- CeCl₂F in C2/c: r²SCAN incompressibility 51 GPa
- K₂TlRhF₆ in Pc: GGA-PBEsol crystallographic density D_x 4.87 g/cm^3
- La₂Be₂O₅ in C2/c: HSE theoretical bandgap 5.8 eV
- Ba₁₄Tm₅TaO₂₄ in R3̄: HSE formation energy from the elements -3.0 eV per atom
- NaTcAs in P4/nmm: r2SCAN+rVV10 cell volume per atom 19 Å^3/atom
- NaCuTe in F4̄3m: GGA-PBE formation energy from the elements -0.4 eV per atom
- LaEuO3 in P3m1: the Hubbard-I limit (on PBEsol, with multiplets scaled to measurement) Hubbard-I f-ion valence 3, Hubbard-I excitation energy for fⁿ → fⁿ⁺¹ + valence-band hole 3.0 eV
- Rb2Zn3TeS3 in Cc: r2SCAN+rVV10 magnetization M 0.0 μ_B/atom